Computed values

rock-salt tantalum monocarbide (Fm$\bar{3}$m, #225), -2% uniaxial strain along [111] / GGA-PBE / volume per atom 11 Å3/atom [expt.: unstrained TaC (Fm-3m): volume = 11.04 Å³/atom (diffraction)]
Sn$_2$YKO$_6$ (Amm2, #38), at 2.5 GPa / MACE-MPA-0 (machine-learned potential) / volume per atom 13 Å3/atom
Al3S4 (Fd-3m) / vdW-DF-C09 / volume per atom 18 Å3/atom
Nb$_2$CN (P4/nmm, #129), -1.6% uniaxial strain along [001] / r²SCAN / volume per atom 11 Å3/atom
SnSiGeO$_6$ (P1, #1), -3% biaxial strain in the (001) plane / GGA-PBE / volume per atom 15 Å3/atom
delta-tantalum mononitride (Fm$\bar{3}$m, #225) / GGA-PBEsol / volume per atom 10 Å3/atom [expt.: TaN (P6/mmm): volume = 11.28 Å³/atom (diffraction)]
Al$_3$Ta$_2$C$_4$ (P6$_3$/mmc, #194), -1% biaxial strain in the (11-20) plane / GGA-PBEsol / volume per atom 11 Å3/atom
TiNbCN (Cm) / r²SCAN / volume per atom 10 Å3/atom